Calculated properties

compound	symmetry	system	functional	remark	top zone-centre optical mode [cm⁻¹]	expt.
SrZn7O8	P3m1	-	MACE-MPA-0+D3(BJ) (machine-learned potential)	without LO-TO splitting	528	-
C10H16O5	No. 1	under an applied pressure of 1 GPa	PET-OMAD-S+D3(BJ) (machine-learned potential)	without LO-TO splitting	3241	-
TlRhS2	No. 160	-	BEEF-vdW	without LO-TO splitting	295	-
CuCo3Au3In3	No. 156	-	PET-OMat-S (machine-learned potential)	without LO-TO splitting	218	-
CuGeSbSe	No. 160	-	MACE-MPA-0 (machine-learned potential)	without LO-TO splitting	241	-
C8H6I4	No. 2	under an applied pressure of 6 GPa	PET-OMAD-S+D3(BJ) (machine-learned potential)	without LO-TO splitting	3067	-
Ru2Ir9Co	No. 123	-	PET-OMat-S (machine-learned potential)	without LO-TO splitting	220	-
SrAlGeH	No. 156	+2% biaxial (10-10) strain at constant perpendicular cell length	SevenNet-0 (machine-learned potential)	without LO-TO splitting	979	unstrained SrAlGeH (P3m1): highest zone-centre phonon 1250 cm⁻¹ (powder, infrared and inelastic neutron scattering)
C4H12Cl2CoN20	No. 104	-	GGA-PBEsol	without LO-TO splitting	3439	-
TiTcPdAl	No. 216	-	GGA-PBEsol	without LO-TO splitting	308	-
Ga4P3Bi	No. 121	-	GFN1-xTB (tight binding)	without LO-TO splitting	283	-
Ni7Sb	No. 225	-	PET-OMat-S (machine-learned potential)	without LO-TO splitting	302	-
ZrSiTe	-	sheet, +3% uniaxial strain along a shortest lattice vector, other dimensions held	GGA-PBEsol	without LO-TO splitting	335	-
La2Rh3Ag	R-3m	-	GGA-PBEsol	without LO-TO splitting	257	-
In2Pb7	No. 162	-	SevenNet-0 (machine-learned potential)	without LO-TO splitting	64	-
ordered CdS0.5Se0.25Te0.25	No. 156	-1% [0001] uniaxial strain	Stillinger-Weber (force field)	without LO-TO splitting	363	-
NaBCl4	Cmcm	-	PET-MAD-S 1.6 (machine-learned potential)	without LO-TO splitting	683	-
InPS2	No. 166	-	MACE-MPA-0 (machine-learned potential)	without LO-TO splitting	279	-
VCu3	No. 221	-	PET-OMat-S (machine-learned potential)	without LO-TO splitting	235	-
Ta8Ru3Cd	P4/mmm	-	GGA-PBEsol	without LO-TO splitting	204	-
BiInOS2	No. 129	-	BEEF-vdW	without LO-TO splitting	452	-
RuN3O3Br	P63mc	-	rVV10	without LO-TO splitting	1780	-
Ti4FeCu3	No. 123	-	EAM (force field)	without LO-TO splitting	259	-
MnFe3Ni8	No. 69	-	MEAM (force field)	without LO-TO splitting	293	-